1. calcite-type ScBO3: GGA-PBE density 3.361 g/cm³, mean distance to the nearest neighbour 1.538 Å, lattice constant a 4.793 Å, lattice constant c 15.47 Å, mean distance from the Sc site to its 6 nearest neighbours 2.143 Å; vs measured: density = 3.45 g/cm³ (calcite type), a = 4.759, c = 15.321 Å (calcite type)
2. orthorhombic Pt2InSb [Pmn21]: GGA-PBEsol density 13.54 g/cm³, mean distance to the nearest neighbour 2.679 Å, lattice constant a 3.957 Å, lattice constant b 6.194 Å, lattice constant c 6.271 Å, mean distance from the Sb site to its 6 nearest neighbours 2.720 Å
3. monoclinic WNbO4 [P21/c]: GGA-PBE density 8.102 g/cm³, mean distance to the nearest neighbour 2.007 Å, lattice constant a 5.615 Å, lattice constant b 4.987 Å, lattice constant c 5.717 Å, β of the conventional cell 119.2 °
4. CsCl-type AlIr: GGA-PBE density 13.27 g/cm³, mean distance to the nearest neighbour 2.612 Å, lattice constant a 3.016 Å, mean distance from the Ir site to its 8 nearest neighbours 2.612 Å; vs measured: density = 13.709 g/cm³ (X-ray), a = 2.987 Å
5. B1 LaS: GGA-PBE density 5.591 g/cm³, mean distance to the nearest neighbour 2.939 Å, lattice constant a 5.878 Å, mean distance from the S site to its 6 nearest neighbours 2.939 Å; vs measured: density = 5.75 g/cm³ (cubic), a = 5.854 Å (cubic)
6. cubic LiGa3 [Pm-3m]: r²SCAN density 5.604 g/cm³, mean distance to the nearest neighbour 2.829 Å, lattice constant a 4.001 Å, mean distance from the Ga site to its 12 nearest neighbours 2.829 Å
7. tetragonal Pb2MgMoO6 [I4/m]: GGA-PBE density 8.099 g/cm³, mean distance to the nearest neighbour 2.094 Å, lattice constant a 5.646 Å, lattice constant c 8.113 Å, mean distance from the Pb site to its 12 nearest neighbours 2.846 Å
8. cubic MnN [Fm-3m]: GGA-PBEsol (remark: not the ground state) density 6.899 g/cm³, mean distance to the nearest neighbour 2.024 Å, lattice constant a 4.049 Å, shortest distance from Mn to another atom 2.024 Å
9. spinel CdIn2Se4: GGA-PBE density 5.631 g/cm³, mean distance to the nearest neighbour 2.724 Å, lattice constant a 11.58 Å, mean distance from the In site to its 6 nearest neighbours 2.789 Å; vs measured: CdIn2Se4 (tetragonal pseudocubic, P-42m): density = 5.54 g/cm³
10. trigonal Ir2TlPb2 [P-3m1]: GGA-PBEsol density 15.58 g/cm³, mean distance to the nearest neighbour 2.803 Å, lattice constant a 4.702 Å, lattice constant c 5.585 Å, mean distance from the Pb site to its 5 nearest neighbours 2.860 Å
11. orthorhombic Co3Al [Immm]: GGA-PBE density 7.324 g/cm³, mean distance to the nearest neighbour 2.458 Å, lattice constant a 2.889 Å, lattice constant b 3.978 Å, lattice constant c 8.041 Å, mean distance from the Al site to its 12 nearest neighbours 2.587 Å
12. cubic K2CaZrO4 [F-43m]: GGA-PBE density 2.110 g/cm³, mean distance to the nearest neighbour 2.478 Å, lattice constant a 9.513 Å, mean distance from the Ca site to its 4 nearest neighbours 2.166 Å
13. tetragonal Li3PS2Se2 [P-421m], Cmm2 chemical order, 29% hetero-pairs: GGA-PBE (remark: doubtful: the cells may differ in a second way, such as a distortion that only some of them made, so their differences needn't come from the stated change) density 2.632 g/cm³, mean distance to the nearest neighbour 2.291 Å, lattice constant a 6.166 Å, lattice constant c 9.088 Å
14. double perovskite Ba2CoWO6: GGA-PBEsol density 7.813 g/cm³, mean distance to the nearest neighbour 2.136 Å, lattice constant a 8.049 Å, mean distance from the Co site to its 6 nearest neighbours 2.085 Å; vs measured: a = 8.103 Å (diffraction)
15. cubic RbBr [Pm-3m], ε_biax = +2% in the (001) plane: LDA density 4.268 g/cm³, mean distance to the nearest neighbour 3.471 Å, shortest distance from Rb to its first shell of neighbours 3.471 Å, longest distance from Rb to its first shell of neighbours 3.471 Å, strain normal to the (001) plane -0.955 %; vs measured: unstrained RbBr (cubic, Fm-3m): density = 3.35 g/cm³ (298 K)
16. VAl [P-6m2]: GGA-PBEsol density 4.553 g/cm³, mean distance to the nearest neighbour 2.700 Å, lattice constant a 2.738 Å, lattice constant c 4.378 Å, mean distance from the V site to its 12 nearest neighbours 2.719 Å